DFT results

## AuAg3In2 (Pm, #6)
LDA results
average volume per atom: 17.9 Å³ per atom

## RuPdGa2 (Fm-3m, #225)
PBEsol results
lowest optical phonon frequency at Γ (imaginary shown as negative): 162.1 cm-1
electron-phonon coupling strength λ: 0.330
conduction-electron mean free path at 300 K: 11.06 nm

## NbSe2Br2 (C2/m), on the lattice of NbSe2I2
HSE06+D3 results
calculated smallest direct gap: 2.027 eV

## Mg3ZnO4 (P4/nmm), -0.75% biaxial strain in the (001) plane
PET-OMAD-S (machine-learned potential) results
mean phonon thermal conductivity κph at a temperature of 300 K: 16.31 W m⁻¹ K⁻¹
basal-plane (⊥ c) lattice thermal conductivity at T = 300 K: 17.86 W m⁻¹ K⁻¹
c-axis lattice thermal conductivity at 300 K: 13.20 W m⁻¹ K⁻¹
average κL at 300 K (isotopically pure): 16.97 W m⁻¹ K⁻¹

## Nb2BSb (P63/mmc, #194)
PBEsol results
electron-phonon resistivity at 300 K: 21.9 μΩ-cm

## ScSb3Se4Te2 (Pm, #6)
vdW-DF3-opt1 results
remark: doubtful
electron effective mass m*: 0.63 m₀

## HgPb3S2Se2 (Pmm2, #25)
PET-OMAD-S (machine-learned potential) results
compression modulus: 55 GPa

## BaCoSO (P21/m, #11)
r2SCAN results
formation energy from the elements: -1.83 eV per atom

## antimony sulfobromide (C2/m, #12), under 4 GPa pressure
rVV10 results
average volume per atom: 24.8 Å³ per atom
experimental value: SbSBr (Pnma) at ambient pressure: volume = 26.75 Å³/atom (diffraction)

## Li2CdSiSe4 (I-4, #82), ε_[100] = -2.4%, uniaxial
HSE06 results
lowest optical phonon frequency at Γ (imaginary shown as negative): 60.15 cm-1

## Hf4N3 (I4/mmm, #139)
PBEsol results
calculated energy gap: 0.00 eV

## Li4Cl3Br (Pm-3m, #221), +1.2% equibiaxial strain in (001)
TASK results
calculated smallest direct gap: 9.048 eV